compound  space group  system  method  remark  result  experiment
ordered Cs$_{0.2}$Rb$_{0.8}$F  C2/m  -  HSE06  -  calculated largest energy gap near the Fermi level 7.394 eV; calculated electronic gap between occupied and empty levels 7.394 eV  -
K$_2$YBiS$_4$  P2/m  substitutional Sb impurity at the Bi site, 1/4 substitution  r2SCAN  -  calculated largest energy gap near the Fermi level 2.161 eV; calculated electronic gap between occupied and empty levels 2.161 eV  -
KP2BiS6  P21  Se substituting for S (site 2 of 6), 1 in 24  HISS  -  calculated largest energy gap near the Fermi level 3.540 eV; calculated electronic gap between occupied and empty levels 3.540 eV  KP2BiS6 (P21): optical gap 2.3 eV (give or take 0.1, at room temperature, by diffuse reflectance, on a powder)
In$_3$Ga$_3$Al$_2$N$_8$  Pm  neutral N-site vacancy (site 8 of 8), supercell of 32 atoms  HSE06  doubtful: the moment doesn't fit the electron count, so bands are partly filled on this k-mesh  calculated largest energy gap near the Fermi level 1.658 eV; calculated electronic gap between occupied and empty levels 0.000 eV; total spin moment per cell 0.750 μB; max. atomic spin moment m$_s$ 0.089 μB  -